Calculated properties

Crystal	Space group	Case	Functional	Result	observed
ZnWO4	P2/c	-	G0W0 from r²SCAN (with r²SCAN's spin-orbit coupling added)	calculated smallest direct gap from G0W0 with spin-orbit coupling 4.51 eV; calculated direct QP gap minus fundamental QP gap (G_0W_0, SOC included) 0.00 eV	-
Rb2Pt3Te4	Fmmm, #69	-	r²SCAN+rVV10	average electron effective mass 0.50 m_e	-
Rh3Zn	I4/mmm, #139	-	r2SCAN	cell volume per atom 14 Å³ per atom	-
CsCa(N3)Cl2	Pnma, #62	-	HSE06	calculated bandgap energy 6.0 eV	-
InSiTe3	R-3, #148	gap: HSE06, wavelength: 589, thickness: 50	r²SCAN+rVV10 with independent particles and HSE06's gap, at long wavelengths	index of refraction n(λ → ∞) at the independent-particle level 3.30; independent-particle birefringence Δn in the long-wavelength limit 0.343	-
alpha-ZnP2O6	C2/c, #15	-	r2SCAN	cell volume per atom 11 Å³ per atom	volume 11.31 Å³/atom (diffraction)
Rb2UZrO6	P4/mmm, #123	-	r2SCAN	calculated smallest direct gap 0.83 eV	-
KBaHg2Sn2	P-6m2, #187	-	r2SCAN	total magnetic moment per atom 0.0 Bohr magnetons per atom	-
Ho2InGe2	P4/mbm, #127	-	r2SCAN	cell volume per atom 22 Å³ per atom	volume 21.81 Å³/atom (120 K, diffraction)
AlVBPO8	P1, #1	-	r2SCAN	calculated bandgap energy 3.4 eV	-
MgRh2Al	P4/mmm, #123	-	phonons alone in PBEsol, at 300 K	electron mean free path at room temperature 38.5 nm	-
KGaO2	Pna21, #33	-	r2SCAN	calculated density 3.82 g/cm^3; decomposition energy ΔE_d (compound minus competing phases) 10 meV atom⁻¹; cohesive energy E_c 4.38 eV/atom	KGaO2 (Pbca): density 3.78 g/cm³
Lu2Mg2Ru	I4/mmm, #139	-	PBEsol	electron–phonon coupling constant times mean square phonon energy 78 meV²; ω_ln 15.0 meV	-
Cs2MgGeCl6	Fm-3m, #225	-	r²SCAN+rVV10	calculated density 3.49 g/cm^3; cohesive energy E_c 3.48 eV/atom	-
ZnIn2Te4	I-42m, #121	-	HSE06	calculated smallest direct gap 1.41 eV	ZnIn2Te4 (phase not stated): smallest direct gap 1.87 eV (300 K, unpolarized reflection)
ThFe3Co2	P6/mmm	-	r2SCAN	calculated bandgap energy 0.0 eV	-